First-principles data

* CoNiPt₂Si₄ in Pm: PBE density of states N(E) averaged over approximately E_F ± 0.2 eV 0.304 states/eV per atom
* Fe₂O₆SnSr in P4/mmm, at 8 GPa: SevenNet-0 (machine-learned potential) volume per atom 11.2 Å3/atom
* Ca₂GeO₆Ti in R3: PBE theoretical lowest direct bandgap 3.153 eV
* zinc-blende CuI, biaxially strained by -0.75% in the (111) plane: PBEsol+D3 average electron effective mass 0.17 m0 [measured: unstrained CuI (F-43m): electron mass = 0.3 m_e (from emission band temperature shift, exciton-electron collision emission)]
* YInN2 in R-3m: SevenNet-l3i5 (machine-learned potential) lowest Γ-point phonon frequency excluding acoustic modes (imaginary reported as negative) 114.0 cm-1
* ordered MoS₁.₅Se₀.₅ in Pmm2, biaxially strained by +3.6% in the (010) plane: r²SCAN+rVV10 theoretical lowest direct bandgap 0.926 eV
* ordered Mg₀.₂₅Zn₀.₇₅S in P3m1, under biaxial strain of +3% in the (0001) plane, other dimensions fixed: MACE-MPA-0+D3(BJ) (machine-learned potential) energy relative to the unstrained structure 17.90 meV per atom, avg. in-plane stress (+ = tension) 4.413 GPa
* In6GaAs7 in R3m: PET-MAD-S 1.6 (machine-learned potential) compression modulus 56 GPa
* AlN₃Sc₂ in Immm: PBE volume per atom 10.6 Å3/atom
* BaO₆PbZr₂ in Amm2: MACE-MPA-0 (machine-learned potential) lowest Γ-point phonon frequency excluding acoustic modes (imaginary reported as negative) -37.13 cm-1
* Ni₂PdPtSi₄ in Pm, biaxially strained by -1% in the (001) plane: PBE density of states N(E) averaged over approximately E_F ± 0.2 eV 0.314 states/eV per atom, energy relative to the unstrained structure 2.199 meV per atom, avg. in-plane stress (+ = tension) -2.519 GPa
* CSW₄ in I4̄m2: PBEsol E_form 0.44 eV per atom
* Ga2AlAs3 in P3m1, +0.8% biaxial strain in the (0001) plane: HSE06 theoretical lowest direct bandgap 1.435 eV
* defect chalcopyrite Ga₂Se₄Zn: PBE (remark: without LO-TO splitting) maximum zone-center phonon frequency (no LO-TO splitting) 241 cm-1 [measured: highest zone-centre phonon = 259 cm⁻¹ (room-temperature Raman)]
* ScGa2AlO6 in R3, -1.5% biaxial strain in the (0001) plane: PBEsol (remark: doubtful) orientationally averaged effective hole mass (harmonic average) 2.047 m0
* N₅Nb₂Ta₂V in C2/m, at 3 GPa: PBE volume per atom 10.5 Å3/atom
* Al4HfZrC5 in R3m, -0.75% uniaxial strain along [11-20]: MACE-MPA-0 (machine-learned potential) energy relative to the unstrained structure 0.639 meV per atom, uniaxial tensile stress (negative in compression) -2.284 GPa
* KN₂O₈Sb in R3̄, biaxially strained by +3% in the (0001) plane: PBE energy relative to the unstrained structure 7.560 meV per atom, avg. in-plane stress (+ = tension) 3.256 GPa
* ordered In₀.₇₅Ga₀.₂₅S in I422, at 0.5 GPa: GLLB-SC theoretical lowest direct bandgap 0.818 eV
* WMoN in P2/m, +3% shear strain between [010] and [100]: LAK density of states N(E) averaged over approximately E_F ± 0.2 eV 0.525 states/eV per atom
* ordered Hg₀.₅Zn₀.₅S in P3m1, biaxially strained by +0.5% in the (101̄0) plane: Stillinger-Weber (force field) volume per atom 22.4 Å3/atom
* AsBi₃Se₆, atomically thin sheet, uniaxial strain of +4.8% parallel to the shortest primitive vector, no Poisson relaxation: PBE (remark: doubtful) electron affinity (EA) 5.47 eV
* AlIn₂P₃ in Imm2: PET-MAD-S 1.6 (machine-learned potential) volume per atom 23.8 Å3/atom
* luberoite (Pt₅Se₄), biaxially strained by -4.5% in the (001) plane: GFN1-xTB (tight binding) density of states N(E) averaged over approximately E_F ± 0.4 eV 0.395 states/eV per atom, energy relative to the unstrained structure 48.24 meV per atom, avg. in-plane stress (+ = tension) -9.447 GPa